DFT results

When HfSiO4 (I41/amd) is measured, the formation enthalpy is -2050 kJ/mol, or -3.542 eV/atom (powder, 298 K, drop solution calorimetry). Within revPBE, orthorhombic HfSiO4 (hafnium(IV) silicate) (space group Cmmm) is found to have a ΔHf of -2.6 eV per atom.
Within PET-OMat-S (machine-learned potential), cubic CuSrH3 (space group Pm-3m) is found to have an atomic volume of 11 A^3/atom.
Within MACE-MPA-0 (machine-learned potential), tetragonal TiNb2N3 (space group I4/mmm) is found to have an atomic volume of 10 A^3/atom.
Within DFT (LDA), Ba2ZrTiO6 (space group P4mm) is found to have a calculated Eg^dir of 1.962 eV.
Within DFT-PBE, trigonal CrMoN2 (space group P-3m1) (at 4 GPa) (remark: doubtful) is found to have a cell length a of 2.783 Å, a c-axis lattice parameter of 5.383 Å, a crystal density of 8.093 g/cm³, a ⟨dNN⟩ of 2.065 Å, a d_min(N–first shell) of 2.033 Å and a longest center-to-vertex distance in the N coordination polyhedron of 2.161 Å.
In experiments on Ga2AlN3 (alloy, P63mc), the band gap is 4.09 eV (film, photoluminescence peak). Within GW (G₀W₀@PBE), Ga2AlN3 (space group I-4m2) is found to have a calculated bandgap of 3.6 eV.
Li4YTaO6 (space group C2) was studied in DFT (LDA), where its calculated bandgap equals 3.9 eV.
Within EAM (force field), tetragonal ZrTa2 (space group I4/mmm) (-1.5% uniaxial strain along [001]) is found to have a wavenumber of the lowest-lying optical phonon at the Brillouin zone centre (negative if imaginary) of 125.9 1/cm.